Calculated properties

crystal	symmetry	system	functional	remark	result	measured
Pb₃SnS₂Se₂	Cmmm, No. 65	-	LDA	-	incompressibility 62 GPa	-
Sc₂AgAl intermetallic	P4/mmm, No. 123	-	r2SCAN	without LO-TO splitting	highest phonon wavenumber at q = 0 (without LO–TO splitting) 281 1/cm	-
ScGa2AlSb4	C2/m	-	PBEsol	-	computed energy band gap 0.00 eV	-
LaPd2Sn	R-3m	-	optB86b-vdW	-	cell volume per atom 21.9 Å3/atom	-
V₂W₃N₅ (vanadium tungsten nitride)	P-6m2, No. 187	-	PET-MAD-S 1.6 (machine-learned potential)	-	Hill-averaged shear modulus G_H 165.8 GPa; aggregate Young's modulus Y (VRH) 423.1 GPa; elastic modulus C11 543.3 GPa; elastic modulus C12 200.9 GPa; elastic modulus C13 168.3 GPa; elastic modulus C33 674.0 GPa	-
Sr₂Pd₃ intermetallic	Immm, No. 71	-	BEEF-vdW	-	cell volume per atom 24.6 Å3/atom	-
ZnSe	R3m	-1% biaxial strain in the (0001) plane	Stillinger-Weber (force field)	-	cell volume per atom 22.5 Å3/atom	unstrained ZnSe (F-43m): volume 22.55 Å³/atom (diffraction)
La₂CoIrGe₂ (lanthanum cobalt iridium germanide)	P-4m2, No. 115	-	PBEsol+DMFT	-	maximum PM-phase persistent d-shell moment 0.626 μB; maximum equal-time d-shell moment 1.503 μB; mass enhancement factor 1.813	-
ordered CsHgBrI₁.₅Cl₀.₅	Pm, No. 6	-	r2SCAN	-	frequency of the highest optical mode at Γ in the computed cell 239.4 1/cm	-
NiAsS	Pmn2₁, No. 31	-	BEEF-vdW	-	computed energy band gap 0.00 eV	-
HfAgZn intermetallic	P-6m2, No. 187	-	MS0	-	DOS within ~0.2 eV of E_F 0.491 states/eV per atom; average band velocity magnitude at E_F 5.318 10⁵ m/s	-
1T-VSe₂	P-3m1, No. 164	+1.6% biaxial strain in the (0001) plane, other dimensions held	HSE06+D3(BJ)	-	computed energy band gap 0.00 eV	-